Computed values

Within PBE, Ce2ReIr3 (P63/mmc) is found to have an atomic volume of 18.6 Å³ per atom.

LiMn2O2(PO4) (P-1) was studied in r²SCAN+U, where its atomic volume equals 10.2 Å³ per atom.

Be3Sc2O3(BO3)2 (P3) was studied in r²SCAN, where its atomic volume equals 9.2 Å³ per atom.

Within r²SCAN+U, Cs2CoO3 (Cmcm) is found to have an atomic volume of 19.0 Å³ per atom.

(S4)(PF6)2 (C2/m) was studied in r²SCAN+D4, where its atomic volume equals 14.7 Å³ per atom.

CsMn4SbP2 (P4mm) was studied in r²SCAN+rVV10, where its atomic volume equals 22.8 Å³ per atom.

Experiment gives BaCoS2 (Cmme) a volume of 23.37 Å³/atom (diffraction). BaCoS2 (Cmcm) was studied in r²SCAN, where its atomic volume equals 23.8 Å³ per atom.

Within r²SCAN+U, Cr2VF6 (P21/c) is found to have an atomic volume of 12.7 Å³ per atom.

NiSi2P3 (Imm2) was studied in r²SCAN, where its atomic volume equals 17.1 Å³ per atom.

In experiments on TiTe2 (P-3m1), the volume is 26.76 Å³/atom (diffraction). Within r²SCAN+rVV10, TiTe2 (P63/mmc) (spin-unpolarized) is found to have an atomic volume of 27.4 Å³ per atom.

Ra2AcNbO6 (P21) was studied in HSE06, where its atomic volume equals 17.5 Å³ per atom.

Experimentally, Mg4Rh7As6 (Im-3m) has a volume of 15.43 Å³/atom (diffraction). Mg4Rh7As6 (Im-3m) was studied in PBE, where its atomic volume equals 15.9 Å³ per atom.

Ni3Cd2S2 (R-3m) was studied in r²SCAN, where its atomic volume equals 16.1 Å³ per atom.

Within r²SCAN+U, Fe7MoO12 (C2/m) is found to have an atomic volume of 11.1 Å³ per atom.

Li3Ir3SnC (R3) was studied in r²SCAN, where its atomic volume equals 14.6 Å³ per atom.

Within rev-vdW-DF2, BSF (Amm2) is found to have an atomic volume of 17.4 Å³ per atom.